We ran hybrid DFT (HSE06) on Sc₅C (space group R3̄m, rhombohedral) and found that its atomic volume is 21.6 Å3/atom.
When alpha-carbon monoxide is calculated with vdW-DF3-opt2 (remark: without LO-TO splitting), the maximum zone-center phonon frequency (no LO-TO splitting) is 2116 cm^-1. In the lab, it shows a highest zone-centre phonon of 2139 cm⁻¹ (Raman scattering).
When SrSiO3 (space group Pm-3m) is calculated with DFT-PBEsol, the ε(0) is 19.9. As measured, SrSiO3 (C2/c) has a static permittivity of 7 (approximate value).
When Al₃In₃N₅Sb (space group Cm, monoclinic) is calculated with hybrid DFT (HSE06), the computed bandgap is 0.00 eV.
We ran DFT (r2SCAN) on VCdCu₂S₂Se₂ (space group Fmm2, orthorhombic) and found that its softest optical mode frequency at q = 0 (negative if unstable) is 56.82 cm^-1.
When ZnNa₂SiTe₄ (space group I4̄, tetragonal) is calculated with DFT-PBEsol, the direction-averaged optical dielectric constant is 6.845 and the isotropically averaged refractive index n(λ → ∞) is 2.616.
We ran DFT (r2SCAN) on Sc₃SiN (space group P4/mbm, tetragonal) and found that its lattice parameter a is 6.085 Å, its cell parameter along the c axis is 4.398 Å, its crystallographic density Dx is 3.609 g/cm^3 and its mean nearest-neighbor separation is 2.316 Å.
We ran DFT (r2SCAN) on Pd (space group Fm-3m) (+3.6% uniaxial strain along [110]) and found that its electron-phonon coupling constant λ is 0.418 and its electron MFP at 300 K is 7.285 nm.
When Sn₄STe₃ (space group R3̄m, rhombohedral) (uniaxial ε_[112̄0] = +2%, ε⊥ = 0) is calculated with DFT (r2SCAN), the softest optical mode frequency at q = 0 (negative if unstable) is -82.53 cm^-1.
We ran GW (G₀W₀@PBEsol) on Y₂CdSiO₆ (space group R3̄, rhombohedral) (in the unit cell of CdLa₂SiO₆) and found that its computed bandgap is 4.59 eV.
We ran HSE06+D3(BJ) on Pt₂TaS₃Te₃ (space group Cm, monoclinic) and found that its atomic volume is 21.0 Å3/atom.
We ran DFT-PBEsol on In2Ga3Sb5 (space group R3m) (remark: without LO-TO splitting) and found that its maximum zone-center phonon frequency (no LO-TO splitting) is 212 cm^-1.
We ran DFT-PBEsol on ZnCdSeTe (space group I2₁2₁2₁, orthorhombic) (under 2 GPa) and found that its softest optical mode frequency at q = 0 (negative if unstable) is 38.86 cm^-1.
We ran DFT-PBEsol on WTiC₂ (space group R3m, rhombohedral) and found that its softest optical mode frequency at q = 0 (negative if unstable) is 212.7 cm^-1.
When scheelite zirconium germanate (+1.6% (100) biaxial strain, out-of-plane dimension fixed) is calculated with hybrid DFT (HSE06) (remark: without LO-TO splitting), the maximum zone-center phonon frequency (no LO-TO splitting) is 781 cm^-1. Experimentally, unstrained ZrGeO4 (I41/a) has a highest zone-centre phonon of 802 cm⁻¹ (powder, Raman spectroscopy).
We ran mBEEF on PbAlFe₂Mn₄ (space group I4/mmm, tetragonal) and found that its near-Fermi-level density of states (DOS, window half-width ≈ 0.4 eV) is 0.720 states/eV per atom, its degree of spin polarisation around EF is -40.41 % and its maximum atom-resolved spin moment is 3.573 μB.
When Cd2Hg2ZnTe5 (space group R3m) is calculated with optB88-vdW, the computed bandgap is 0.00 eV.
We ran DFT-PBEsol on KAsF6 (space group R-3) (remark: doubtful: the cell may not be fully relaxed) and found that its ε(0) is 7.3.
We ran hybrid DFT (HSE06) on A15 AuTa₃ (space group Pm3̄n, cubic) ((001) plane strained biaxially by +0.5%) and found that its atomic volume is 17.8 Å3/atom. In the lab, unstrained AuTa3 (Pm-3n) shows a volume of 17.78 Å³/atom (diffraction).
When Hf2Ta2C3N (space group Pmmm) is calculated with DFT-PBEsol, the near-Fermi-level density of states (DOS, window half-width ≈ 0.2 eV) is 0.224 states/eV per atom, the VRH shear modulus G is 204.9 GPa, the E_VRH is 497.7 GPa, the Poisson's ratio from the Hill-averaged bulk and shear moduli is 0.215, the longitudinal sound velocity vl (polycrystalline) is 6.350 km s⁻¹ and the transverse sound velocity vt of the polycrystalline aggregate is 3.827 km s⁻¹.
When PbRhTiLi (space group F4̄3m, cubic) is calculated with DFT-PBEsol, the softest optical mode frequency at q = 0 (negative if unstable) is 164.5 cm^-1, the direction-averaged optical dielectric constant is 22.79, the isotropically averaged refractive index n(λ → ∞) is 4.774 and the Δn (ne − no) is 0.000.
When ZrHfS₄ (space group C2/m, monoclinic) (ε_[010] = -3%, uniaxial) is calculated with PBEsol on HSE06 bands+SOC (remark: doubtful), the electron mobility averaged over all directions at 300 K is 60.45 cm2/V·s, the electron mobility along the stress direction at 300 K is 104.1 cm2/V·s, the μn (⊥ stress, avg., 300 K) is 38.63 cm2/V·s, the orientation-averaged mobility of holes at 300 K is 61.80 cm2/V·s, the hole mobility parallel to the applied stress at 300 K is 115.1 cm2/V·s and the 300 K mobility of holes averaged over directions perpendicular to the stress is 35.14 cm2/V·s.
When MgCu₂Sr₂O₂Se₂ (space group I4/mmm, tetragonal) is calculated with DFT (r2SCAN), the crystallographic density Dx is 5.688 g/cm^3, the mean nearest-neighbor separation is 2.367 Å, the lattice parameter a is 4.060 Å, the cell parameter along the c axis is 18.29 Å and the average Mg-site bond length (4 nearest neighbors) is 2.030 Å.
When Te₂As₂S (space group R3̄m, rhombohedral) (under 2 GPa) is calculated with PET-MAD-S 1.6+D3(BJ) (machine-learned potential), the atomic volume is 24.4 Å3/atom.
We ran DFT (r2SCAN) on Fe2Co3Sn (space group P-3m1) (remark: without LO-TO splitting) and found that its maximum zone-center phonon frequency (no LO-TO splitting) is 284 cm^-1.
When RuNbSi (space group I4mm, tetragonal) is calculated with optB88-vdW, the near-Fermi-level density of states (DOS, window half-width ≈ 0.2 eV) is 0.653 states/eV per atom and the average Fermi velocity is 3.672 10⁵ m/s.
We ran r2SCAN0 on TlSbTeO₆ (space group P312, trigonal) and found that its atomic volume is 16.5 Å3/atom.
We ran r2SCAN+SOC on TiMo₂Si₃ (space group Amm2, orthorhombic) (uniaxial ε_[010] = +1.5%, ε⊥ = 0) and found that its near-Fermi-level density of states (DOS, window half-width ≈ 0.2 eV) is 0.142 states/eV per atom.
We ran PET-MAD-S 1.6 (machine-learned potential) on Ga2Al2N3P (space group Cmm2) and found that its bulk modulus B is 160 GPa.
We ran vdW-DF on Zn₂ZrY (space group P4/mmm, tetragonal) and found that its atomic volume is 21.2 Å3/atom.
We ran rMS-RPBEl on SnCdSr (space group P6₃mc, hexagonal) and found that its E_f is -0.56 eV/atom.
When CdAg₄N₂ (space group R3̄m, rhombohedral) is calculated with r2SCAN+D4 (remark: doubtful: it includes the strain energy of another functional's geometry), the E_f is 0.85 eV/atom.